Computed values

[HSE06 hybrid DFT] ordered Ga0.75Al0.25N [Amm2]: theoretical smallest direct gap = 3.55 eV, calculated density = 5.22 g cm⁻³, decomposition energy (negative if stable) = 52 meV per atom; vs expt.: Ga0.75Al0.25N (alloy, P63mc): band gap 3.95 eV (film, 106 nm, 300 K, spectroscopic ellipsometry)
[r2SCAN meta-GGA] Ca4Ni3O10 [P21/c]: volume = 11.1 Å3/atom
[r2SCAN+rVV10] MnIn23As7TeSe24 [Cm], (021) surface (remark: perhaps lowered by a distortion): surface energy per unit area = 0.61 J/m²
[r2SCAN meta-GGA] TbCo2P [Pnma], (011) surface, no spin (remark: perhaps lowered by a distortion): surface energy per unit area = 1.50 J/m²
[HSE06 hybrid DFT] Y2ScAlO6 [P21/c]: ΔHf = -3.57 eV/atom
[HSE06 hybrid DFT] BeGeN2 [Pmc21]: theoretical smallest direct gap = 4.81 eV; vs expt.: band gap 4.9 eV (powder, diffuse reflectance)
[r2SCAN meta-GGA] YHfNi2 [Amm2], (001) surface, no spin: surface energy per unit area = 1.30 J/m²
[r2SCAN meta-GGA] Si27As4 [I-43m]: net magnetization = 0.00 Bohr magnetons per atom
[a learned potential, on a structure that the potential relaxed and DFT didn't] Ti8Pt8Ge4Si3Sb [I-4m2]: MLIP-relaxed volume (no DFT relaxation) = 17.35 Å3/atom, formation energy from a machine-learning potential on its own relaxed structure without DFT relaxation = -0.856 eV/atom, machine-learned force field energy above the hull of competing phases (MLFF-optimised geometry, not optimised by DFT) = 44 meV per atom
[r2SCAN meta-GGA] Cu5InSi2Se8 [P1], (1-11) surface (remark: may be polar): surface energy per unit area = 0.33 J/m²
[r2SCAN meta-GGA] K4Bi3SbO12 [R-3], (0001) surface: ionization potential (IP) = 4.51 eV
[r2SCAN meta-GGA] LaY2CoNiZnSi5S [Pmmn]: ΔHf = -0.93 eV/atom